DFT results

1. PdIrLaSb2 (P4/nmm), using the LaCoPdSb2 cell parameters: r2SCAN density of states within about 0.2 eV of the Fermi energy 0.366 states/eV per atom
2. Mo3Hf2 (R-3m): r2SCAN density of states within about 0.2 eV of the Fermi energy 0.884 states/eV per atom
3. LiPtPd2 (P4/mmm): LDA density of states within about 0.2 eV of the Fermi energy 0.807 states/eV per atom, mean magnitude of the group velocity on the Fermi surface 3.766 10⁵ m/s
4. Pd2GdSi2 (I4/mmm), -4.5% strain applied along the [001] axis: PBEsol+SOC density of states within about 0.2 eV of the Fermi energy 0.475 states/eV per atom, highest spin moment of any atom 6.762 μB, maximum absolute local orbital moment 0.043 μB
5. SnCo2Ti (P4/mmm), +1% isotropic strain within the (001) plane: PBEsol density of states within about 0.2 eV of the Fermi energy 0.754 states/eV per atom, mean magnitude of the group velocity on the Fermi surface 1.935 10⁵ m/s, spin polarization near EF -31.10 %, highest spin moment of any atom 0.769 μB, strain energy per atom 2.604 meV/atom, ⟨σ∥⟩ (tension positive) 2.926 GPa [observed: unstrained SnCo2Ti (Fm-3m): ordered moment 1.03 μB (for Co, Moment per Co)]
6. SrAg2O2 (P-3m1), using the Na2SrO2 cell parameters: LDA density of states within about 0.2 eV of the Fermi energy 0.338 states/eV per atom
7. RhPbF6 (R-3m): TM density of states within about 0.2 eV of the Fermi energy 0.698 states/eV per atom, spin polarization near EF -94.65 %, highest spin moment of any atom 0.629 μB
8. TiGaBr6 (R-3): LDA density of states within about 0.2 eV of the Fermi energy 0.309 states/eV per atom, G_VRH 23.77 GPa, polycrystalline Young's modulus (Hill) 58.58 GPa, single-crystal elastic constant C11 62.51 GPa, single-crystal elastic constant C12 16.86 GPa, single-crystal elastic constant C13 24.46 GPa
9. Ta2LaSi2C (P4/mmm): vdW-DF-cx density of states within about 0.2 eV of the Fermi energy 0.537 states/eV per atom
10. Cu4YCd (F-43m): LDA density of states within about 0.2 eV of the Fermi energy 0.455 states/eV per atom
11. NiFe7 (Cmmm), +3.6% isotropic strain within the (001) plane: WC density of states within about 0.2 eV of the Fermi energy 1.015 states/eV per atom, spin polarization near EF 12.74 %, highest spin moment of any atom 2.458 μB
12. CoPdHf3Si4 (Cm): rMS-RPBEl density of states within about 0.2 eV of the Fermi energy 0.476 states/eV per atom
13. Al4CoNi (P3m1): LDA (remark: doubtful) density of states within about 0.2 eV of the Fermi energy 0.496 states/eV per atom
14. AlTi2ScO6 (R3), using the ScTi2VO6 cell parameters: r2SCAN density of states within about 0.2 eV of the Fermi energy 0.449 states/eV per atom, spin polarization near EF 100 %, highest spin moment of any atom 0.888 μB
15. Fe2CoAlC (P4/mmm), at 3 GPa: LDA density of states within about 0.2 eV of the Fermi energy 0.941 states/eV per atom, spin polarization near EF -8.72 %, highest spin moment of any atom 0.185 μB
16. InBaSiF (P4/nmm): LDA density of states within about 0.2 eV of the Fermi energy 0.117 states/eV per atom
17. GaNi2Y (P63/mmc): TPSS density of states within about 0.2 eV of the Fermi energy 0.568 states/eV per atom
18. Cu2Al5 (R-3m), -1.6% biaxial strain in the (0001) plane: r2SCAN density of states within about 0.2 eV of the Fermi energy 0.296 states/eV per atom, strain energy per atom 5.208 meV/atom, ⟨σ∥⟩ (tension positive) -3.763 GPa
19. Ti2InC (R-3m): r2SCAN density of states within about 0.2 eV of the Fermi energy 0.320 states/eV per atom, mean magnitude of the group velocity on the Fermi surface 4.574 10⁵ m/s
20. Au2PtLa (C2/c), at a pressure of 1.5 GPa: r2SCAN density of states within about 0.2 eV of the Fermi energy 0.368 states/eV per atom
21. Ni2YGe (P63/mmc): SCAN+rVV10 density of states within about 0.2 eV of the Fermi energy 0.595 states/eV per atom
22. Hf3Pd2In3 (P-62m): TM density of states within about 0.2 eV of the Fermi energy 0.672 states/eV per atom
23. L12 Pd3Fe, -0.8% strain applied along the [110] axis: LDA density of states within about 0.2 eV of the Fermi energy 1.042 states/eV per atom, mean magnitude of the group velocity on the Fermi surface 2.533 10⁵ m/s, spin polarization near EF -55.13 %, highest spin moment of any atom 3.216 μB, strain energy per atom 0.719 meV/atom, σ (uniaxial, tension positive) -2.074 GPa [observed: unstrained Pd3Fe (Pm-3m): ordered moment 3 μB (for Fe, neutron diffraction)]
24. Cu3ScO6 (Cmmm): PBEsol density of states within about 0.2 eV of the Fermi energy 0.675 states/eV per atom